Compound & Symmetry & System & Theory & Remark & Result & expt. \\
\hline
Ag9Cu & P4/m & - & EAM (force field) & without LO-TO splitting & highest zone-center phonon frequency 179 cm-1 & - \\
trigonal ordered GaTe0.5Se0.5 & #164 & - & PET-OMAD-S+D3(BJ) (machine-learned potential) & - & shear modulus (Hill average) 21.91 GPa; Young's modulus (Hill average) 54.73 GPa; elastic constant C11 86.45 GPa; elastic constant C12 25.58 GPa; elastic constant C13 14.79 GPa; elastic constant C33 54.76 GPa & - \\
cubic MgZrPd2 & #225 & - & TM & - & formation energy -0.6 eV/atom & - \\
tetragonal FePdCu2 & #119 & - & GGA-PBEsol & - & bulk modulus 180 GPa & - \\
B3P2As & P3m1 & - & evGW0@PBEsol & - & calculated band gap 1.8 eV & - \\
rutile MnO2 & - & - & r²SCAN & - & volume 9 Å³/atom & volume = 9.25 Å³/atom (diffraction) \\
Zr2CoNiPb2 & P-4m2 & - & GGA-PBEsol & - & lowest optical phonon at the zone centre (negative if imaginary) 67.37 cm⁻¹ & - \\
monoclinic Sb2AsS2 & #12 & - & HSE06+D3 & - & lattice constant a 10.80 Å; lattice constant b 3.932 Å; lattice constant c 12.46 Å; density 5.282 g/cm³; mean distance to the nearest neighbour 2.451 Å; β of the conventional cell 114.6 ° & density = 5.21 g/cm³ (pääkkönenite, X-ray density) \\
cubic V6AgAu & #200 & - & r²SCAN & - & volume 14 Å³/atom & - \\
tetragonal Na2ZnSnS4 & #121 & - & r2SCANh & - & calculated band gap 2.5 eV & Na2ZnSnS4 (tetragonal, I-4): band gap = 3.1 eV \\
AgMnF3 & Pm-3m & - & SCAN & - & formation energy -2.1 eV/atom & - \\
trigonal HfMo3Se2Te6 & #156 & [0001] axis strained by +2.4%, remaining dimensions unchanged & r2SCAN+rVV10 & - & mean distance to the nearest neighbour 2.701 Å; shortest distance from Te to its first shell of neighbours 2.729 Å; longest distance from Te to its first shell of neighbours 2.875 Å & - \\
tetragonal TaW6Ti & #123 & - & PBEsol+DMFT & - & largest lasting moment of a d shell in the paramagnet 0.082 μB; largest instantaneous moment of a d shell 1.587 μB; mass enhancement of the quasiparticles 1.022 & - \\
tetragonal Gd3S2F4 & #139 & [001] axis strained uniaxially by +1.5% & PET-OMat-S (machine-learned potential) & - & energy relative to the unstrained cell 1.335 meV/atom; uniaxial stress, positive in tension 1.667 GPa & - \\
rhombohedral Au3Ga & #146 & - & optB88-vdW & - & calculated band gap 0.0 eV & - \\
rhombohedral CH6BF4N3 & #160 & - & HSE06+D3 & without LO-TO splitting & highest zone-center phonon frequency 3669 cm-1 & - \\
tetragonal NbMoCo6 & #123 & - & GGA-PBEsol & - & density of states within about 0.2 eV of the Fermi level 1.033 states/eV per atom; spin polarisation near the Fermi level -14.84 %; shear modulus (Hill average) 121.8 GPa; Young's modulus (Hill average) 315.1 GPa; elastic constant C11 355.4 GPa; elastic constant C12 209.9 GPa & - \\
hexagonal CsNbS2 & #187 & - & r²SCAN & - & elastic Debye temperature 342.1 K & - \\
α-cristobalite SiO2 & - & - & mBEEF & - & mean electron effective mass 0.56 m_e & SiO2 (amorphous): electron mass = 0.5 m_e (film, tunnelling effective mass, thermally grown thin oxide, Fowler-Nordheim tunnelling) \\
monoclinic LiMgAg2Au3 & #5 & - & MACE-MPA-0 (machine-learned potential) & - & lowest optical phonon at the zone centre (negative if imaginary) -40.52 cm⁻¹ & - \\
triclinic C14H4I6N4 & #2 & - & r2SCAN+D3(BJ) & doubtful: two programs disagree under rVV10 & lattice constant b 8.641 Å & - \\
orthorhombic LaIrPd & #74 & +4.5% biaxial strain parallel to (001), zero out-of-plane strain & vdW-DF & - & density of states within about 0.2 eV of the Fermi level 0.686 states/eV per atom & - \\
Ga4NbSe8 & C2/m & - & GGA-PBEsol & - & formation energy -0.5 eV/atom & - \\
hexagonal Ti4InN2S & #187 & under biaxial strain of -2.4% in the (11-20) plane & MVS & - & density of states within about 0.2 eV of the Fermi level 0.492 states/eV per atom & - \\
cubic NbPd7 & #225 & under 3 GPa & LAK & - & volume 16 Å³/atom & - \\
triclinic Pt4Ge & #2 & - & GGA-PBEsol & - & lowest optical phonon at the zone centre (negative if imaginary) 48.99 cm⁻¹ & - \\
monoclinic Al2Si2S5O & #8 & - & r²SCAN & - & calculated band gap 2.3 eV & - \\
hexagonal WAu5 & #189 & - & EAM (force field) & - & elastic constant C44 22.45 GPa; Poisson's ratio (Hill average) 0.415; longitudinal speed of sound in a polycrystal 3.281 km/s; transverse speed of sound in a polycrystal 1.249 km/s; elastic Debye temperature 163.0 K & - \\
monoclinic CI3F3Si & #12 & under 4.5 GPa & DFT-LDA & - & mean electron effective mass 0.90 m_e & - \\
monoclinic CuSb & #11 & - & AM05 & - & density of states within about 0.2 eV of the Fermi level 0.416 states/eV per atom; mean Fermi velocity 9.480 10⁵ m/s & - \\
tetragonal Cd2GeS4 & #121 & - & GGA-PBEsol & - & volume 24 Å³/atom & - \\
tetragonal CuIn2BiSe2 & #119 & - & HSE & - & formation energy -0.3 eV/atom & - \\